DFT results

At the HLE17 level, ZrSn2S2Se4 (Cm) shows a m_e* of 0.99 m₀.
At the DFT (r2SCAN) level, a neutral S-on-W antisite in K3WS4 (I-43m) (32-atom cell) shows a density of states N(E) averaged over approximately E_F ± 0.4 eV of 0.407 states/eV per atom.
At the DFT (r2SCAN) level, UPd2S4 (C2/c) shows a computed energy of the lowest unoccupied state relative to the highest occupied state of 0.626 eV.
According to MACE-MPA-0 (machine-learned potential), NbW4Si10 (I4/mmm) has an E_form of -0.4 eV atom⁻¹.
According to hybrid DFT (HSE06), In7P4As2Sb (Imm2) has a computed widest band gap in the vicinity of the Fermi level of 0.607 eV and a computed energy of the lowest unoccupied state relative to the highest occupied state of 0.607 eV.
According to DFT-PBEsol, a SrCoGe2(11-20) slab (R-3m) (8.0 Å thick) has a density of states N(E) averaged over approximately E_F ± 0.2 eV of 0.859 states/eV per atom.
At the DFT (LDA) level, neutral O in an interstitial position in SrAg4Ge2 (P2/m) (28-atom supercell, elemental reference states) (remark: doubtful: it includes the strain energy of another functional's geometry) shows a formation energy E_f of -2.4 eV.
According to BEEF-vdW, Cd substituting for Pd (site 2 of 2) in Zr8RhPd3 (P4/mmm) (1 in 12) has a density of states N(E) averaged over approximately E_F ± 0.4 eV of 0.789 states/eV per atom.
According to DFT-PBEsol, As substituting for N (next to 2 Ge) in Y2ZnGeN4 (Pm) (1 in 16) has a computed widest band gap in the vicinity of the Fermi level of 0.918 eV and a computed energy of the lowest unoccupied state relative to the highest occupied state of 0.918 eV.
At the BEEF-vdW level, the (100) surface of Pt5Al (C2/m) (11.5 Å film) shows a work function of 5.5 eV.
At the DFT (r2SCAN) level, Pd13Tl9 (P-3m1) shows a cell parameter a of 9.057 angstrom and a unit-cell edge length c of 5.714 angstrom. When Pd13Tl9 (P-3m1) is measured, a = 8.958, c = 5.623 Å (diffraction).
According to MACE-MPA-0 (machine-learned potential), a neutral P antisite on the S site in Zr4P3S (R-3m) (32-atom supercell, elemental reference states) has a formation energy E_f of 0.1 eV.
At the WC level, a Hf3Cu(110) slab (P4/mmm) (11.0 Å thick) (remark: doubtful: it includes the strain energy of another functional's geometry) shows a surface energy γ of 1.9 J/m².
According to N12, a Ba2LuWO6(110) slab (Fm-3m) (5.9 Å thick) has a work function of 3.2 eV.
At the hybrid DFT (HSE06) level, PdNi2Sn4 (C2/m) (remark: doubtful: it includes the strain energy of another functional's geometry) shows an E_form of -0.4 eV atom⁻¹.
According to DFT-PBEsol, a neutral Ru-on-Al antisite (next to 4 Rh and 4 Ru) in Ru2Rh3CoAl6 (I4/mmm) (24-atom cell) has a density of states N(E) averaged over approximately E_F ± 0.4 eV of 0.380 states/eV per atom, a spin polarization near E_F of -8.77 % and a highest spin magnetic moment among all atomic sites of 1.009 μ_B.